Calculated properties

Q: What does rVV10 give for Ti₂AlN MAX phase (uniaxially strained by -1% along [11̄00])?
A: The density of states within about 0.2 eV of the Fermi energy is 0.476 states/eV per atom.

Q: What does mBEEF give for full-Heusler TaFe₂Al (+1.6% (110) biaxial strain)?
A: The strain energy per atom is 9.531 meV/atom and the average in-plane stress (tensile positive) is 7.692 GPa.

Q: What does r²SCAN give for tetragonal CaAu₂Si₂ in I4/mmm?
A: The ρλ figure of merit for c-axis transport is 12.91 10⁻¹⁶ Ω m².

Q: What does G0W0+BSE give for monoclinic TlNbO₄ in P2/c?
A: The BSE refractive index at 589 nm is 2.455.

Task: estimate the HSE06+D3 result for tetragonal SiCl₄ (silicon tetrachloride) in I4̄2m.
Answer: calculated VBM–CBM gap 7.21 eV

Q: What does PBEsol give for tetragonal LiGa₂Ge in P4/mmm?
A: The bulk modulus B is 58 GPa.

Task: estimate the HISS+SOC result for orthorhombic TiRuAl₄ in Cmmm.
Answer: calculated VBM–CBM gap 0.00 eV

Q: What does r²SCAN+D4 give for cubic RbMgCl₃ (rubidium magnesium chloride) in Pm3̄m (+1% (110) biaxial strain)?
A: The lowest zone-centre optic mode frequency (negative when imaginary) is 69.95 cm^-1, the direction-averaged optical dielectric constant is 2.705 and the directionally averaged long-wavelength refractive index is 1.645.

Q: What does PBEsol give for cubic ZnO (zinc oxide) in F4̄3m (uniaxially strained by -2.4% along [110]) (remark: without LO-TO splitting)?
A: The highest Γ-point phonon frequency is 403 cm^-1.
When unstrained ZnO (P63mc) is measured, the highest zone-centre phonon is 551.7 cm⁻¹ (single crystal, 10 K, inelastic neutron scattering).

Q: What does PBEsol give for rhombohedral Cd₂Al₂O₅ in R3m?
A: The average electron effective mass is 0.21 m₀.

Q: What does PBEsol give for rhombohedral Ge₃Pb₅ in R3m?
A: The lowest zone-centre optic mode frequency (negative when imaginary) is 13.54 cm^-1.

Q: What does MACE-MPA-0 (machine-learned potential) give for trigonal In₂Au₂Ag in P3̄m1 (remark: without LO-TO splitting)?
A: The highest Γ-point phonon frequency is 139 cm^-1.

Q: What does r²SCAN give for orthorhombic SrMg₂Zr₂O₇ in Imm2 (in the unit cell of SrMg₂Ti₂O₇)?
A: The lowest zone-centre optic mode frequency (negative when imaginary) is 53.68 cm^-1, the direction-averaged optical dielectric constant is 3.955 and the directionally averaged long-wavelength refractive index is 1.989.

Task: estimate the HSEsol result for tetragonal LuZr₄ in I4/m (in the unit cell of ScZr₄).
Answer: density of states within about 0.2 eV of the Fermi energy 1.116 states/eV per atom

Task: estimate the PBEsol result for rhombohedral MgPb₃SnS₅ in R3m (under uniaxial strain of -3.6% in the [0001] direction, other dimensions fixed).
Answer: lowest zone-centre optic mode frequency (negative when imaginary) 39.91 cm^-1

Task: estimate the PBEsol result for trigonal CsCdTlCl₆ in P312 ((0001) plane strained biaxially by +1.5%, remaining dimensions unchanged).
Answer: strain energy per atom 2.072 meV/atom and average in-plane stress (tensile positive) 0.635 GPa